* Tl2Ga2Se3Te (space group R3m, #160), biaxial ε_∥ = +0.8%, (0001) plane: rVV10 E_strained − E_unstrained 0.780 meV/atom, mean in-plane normal stress in the tension-positive convention 0.506 GPa
* Rh3Ru (space group Pm-3m, #221): PET-OMat-S (machine-learned potential) volume 14.0 Å3/atom
* Ta3Mo5 (space group C2, #5): HSEsol density of states within about 0.2 eV of the Fermi energy 0.404 states/eV per atom
* Zn5S3Te2 (space group C2, #5): SOGGA11 volume 23.4 Å3/atom
* Mg3Cu2In (space group P4/mmm, #123): HSE12 calculated VBM–CBM gap 0.00 eV
* MgYPdCu (space group F-43m, #216): r²SCAN intrinsic resistivity at 300 K 23.6 μΩ·cm
* CsNaMoCl6 (space group P312, #149): LDA+U magnetization M 0.22 μ_B/atom
* Bi2O3 (space group R-3c, #167): PET-OMat-S (machine-learned potential) volume 16.8 Å3/atom [experiment: Bi2O3 (P-421c): volume 16.88 Å³/atom (diffraction)]